DFT results

## orthorhombic HfY2O5 in Cmcm
DFT (PBEsol) results
remark: without LO-TO splitting
highest zone-center phonon frequency: 706 cm⁻¹

## monoclinic PtPd3Ge4 in Pm
r2SCAN meta-GGA results
remark: without LO-TO splitting
highest zone-center phonon frequency: 240 cm⁻¹

## rhombohedral MnCaF6 in R-3m, lattice parameters set to SrMnF6 values
DFT (PBEsol) results
remark: without LO-TO splitting
highest zone-center phonon frequency: 600 cm⁻¹

## cubic TiZr3O in Pm-3m
HISS results
remark: without LO-TO splitting
highest zone-center phonon frequency: 502 cm⁻¹

## tetragonal SnTl2ZnP4 in I-42m
MACE-MPA-0 (machine-learned potential) results
remark: without LO-TO splitting
highest zone-center phonon frequency: 297 cm⁻¹

## CrCdAlF6 in P312, on the lattice of CrCdInF6
DFT (PBEsol) results
remark: without LO-TO splitting
highest zone-center phonon frequency: 465 cm⁻¹

## Ta2WB6 in R-3m
DFT (PBEsol) results
remark: without LO-TO splitting
highest zone-center phonon frequency: 840 cm⁻¹

## ScPtPd2 in P4/mmm, at 10 GPa
MACE-MPA-0 (machine-learned potential) results
remark: without LO-TO splitting
highest zone-center phonon frequency: 235 cm⁻¹

## half-Heusler BiRhHf, lattice parameters set to HfRhSb values
DFT-LDA results
remark: without LO-TO splitting
highest zone-center phonon frequency: 215 cm⁻¹

## rhombohedral PbIn2SrCl6 in R3, lattice parameters set to CaIn2PbCl6 values
r2SCAN meta-GGA results
remark: without LO-TO splitting
highest zone-center phonon frequency: 248 cm⁻¹

## orthorhombic ZnSiN2 in Pna21, -0.5% biaxial strain in the (001) plane
r2SCAN meta-GGA results
remark: without LO-TO splitting
highest zone-center phonon frequency: 951 cm⁻¹

## rhombohedral TiAl2CaO6 in R-3
r2SCAN meta-GGA results
remark: without LO-TO splitting
highest zone-center phonon frequency: 683 cm⁻¹

## tetragonal SnNi3 in I4/mmm
WC results
remark: without LO-TO splitting
highest zone-center phonon frequency: 257 cm⁻¹

## monoclinic N2S3O in Cc, at 2 GPa
HSE06+D3(BJ) results
remark: without LO-TO splitting
highest zone-center phonon frequency: 1123 cm⁻¹

## tetragonal ZnCd2SeTe2 in I-4m2, under +2.4% shear between [001] and [100]
DFT (PBEsol) results
remark: without LO-TO splitting
highest zone-center phonon frequency: 186 cm⁻¹

## wurtzite BP in P63mc, +2.25% biaxial strain in the (11-20) plane, other dimensions held
GFN1-xTB (tight binding) results
remark: without LO-TO splitting
highest zone-center phonon frequency: 763 cm⁻¹
experiment: unstrained BP (zinc blende, F-43m): highest zone-centre phonon 794 cm⁻¹ (300 K, Raman scattering)

## KNaCdSnS4 in I-4
r2SCAN meta-GGA results
remark: without LO-TO splitting
highest zone-center phonon frequency: 356 cm⁻¹

## hexagonal WH in P6_3/mmc
HSE06 hybrid DFT results
remark: without LO-TO splitting
highest zone-center phonon frequency: 1061 cm⁻¹

## cubic SnSrF6 in Fm-3m
DFT-LDA results
remark: without LO-TO splitting
highest zone-center phonon frequency: 624 cm⁻¹

## trigonal PtHf3S3Se5 in P3m1, biaxially strained by -1% in the (0001) plane
rVV10 results
remark: without LO-TO splitting
highest zone-center phonon frequency: 309 cm⁻¹

## BaSr2MgSi2O8 in P-3m1, on the lattice of BaCa2MgSi2O8
DFT (PBEsol) results
remark: without LO-TO splitting
highest zone-center phonon frequency: 1043 cm⁻¹

## tetragonal AuZr in P4/nmm
HSE06 hybrid DFT results
remark: without LO-TO splitting
highest zone-center phonon frequency: 220 cm⁻¹

## MgTe in F-43m, +2% uniaxial strain along [110]
r2SCAN meta-GGA results
remark: without LO-TO splitting
highest zone-center phonon frequency: 238 cm⁻¹
experiment: unstrained MgTe (phase not stated): zone-centre TO phonon 235 cm⁻¹ (300 K, Raman spectroscopy)

## trigonal Al3CuPd2 in P-3m1
HSE06 hybrid DFT results
remark: without LO-TO splitting
highest zone-center phonon frequency: 287 cm⁻¹